DFT results

DFT (r2SCAN) run on tetragonal HfOsSi in P4/nmm, No. 129 finished: volume per atom = 16.8 A^3/atom
r2SCAN+rVV10 run on monoclinic PbYCl5 in P2_1/c, No. 14 finished: volume per atom = 27.0 A^3/atom
r2SCAN+rVV10 run on PbHfF6 in Cmme finished: volume per atom = 13.7 A^3/atom
DFT (r2SCAN) run on triclinic KSi3AsS5 in P1, No. 1 finished: volume per atom = 23.4 A^3/atom
DFT-PBE run on cubic Cs2PbZnF6 in Fm-3m, No. 225 finished: volume per atom = 19.1 A^3/atom
DFT (r2SCAN) run on CsCuO2 in Cmcm, no spin finished: volume per atom = 21.9 A^3/atom [observed: CsCuO2 (Cmcm): volume 21.59 Å³/atom (diffraction)]
DFT (r2SCAN) run on B19 AuCd in Pmma, No. 51 finished: volume per atom = 18.8 A^3/atom [observed: volume 18.27 Å³/atom (diffraction)]
r2SCAN+U run on triclinic NaMnFeO4 in P-1, No. 2 finished: volume per atom = 11.8 A^3/atom
r2SCAN+rVV10 run on triclinic LiLu5Se8 in P-1, No. 2 finished: volume per atom = 25.2 A^3/atom
HSEsol run on orthorhombic Ag2GeS3 in Cmc2_1, No. 36 finished: volume per atom = 21.7 A^3/atom [observed: volume 22.06 Å³/atom (diffraction)]
DFT (r2SCAN) run on cubic CaMnNi4 in F-43m, No. 216 finished: volume per atom = 13.6 A^3/atom
r2SCAN+rVV10 run on orthorhombic Li2MnN2H2 in Ibam, No. 72 finished: volume per atom = 8.5 A^3/atom
r2SCAN+U run on tetragonal Ba2MnNbO6 in I4/mmm, No. 139 finished: volume per atom = 13.5 A^3/atom
DFT (r2SCAN) run on Na6Pt3H10 in Fmmm finished: volume per atom = 13.7 A^3/atom
DFT (r2SCAN) run on cubic KRuWO6 in F-43m, No. 216 finished: volume per atom = 12.5 A^3/atom
r2SCAN+U run on RbMnF5 in Immm finished: volume per atom = 15.2 A^3/atom
DFT (r2SCAN) run on rhombohedral CeLu2WO6 in R3, No. 146 finished: volume per atom = 13.7 A^3/atom
DFT (r2SCAN) run on Sc2MnIr5B2 in P4/mbm finished: volume per atom = 13.4 A^3/atom
r2SCANh run on monoclinic MgZn2Be2Se5 in C2, No. 5 finished: volume per atom = 20.9 A^3/atom
DFT (LDA) run on hexagonal LaCuP in P6_3/mmc, No. 194 finished: volume per atom = 18.9 A^3/atom
HSEsol run on WICl3 in Cmmm finished: volume per atom = 28.0 A^3/atom
DFT (r2SCAN) run on OsPS in P21/c finished: volume per atom = 15.2 A^3/atom
DFT-PBE run on Ca4Ni3B4N4 in P-42m finished: volume per atom = 12.8 A^3/atom
DFT-PBE run on rhombohedral LiIrF6 in R-3, No. 148 finished: volume per atom = 14.1 A^3/atom [observed: volume 12.60 Å³/atom (diffraction)]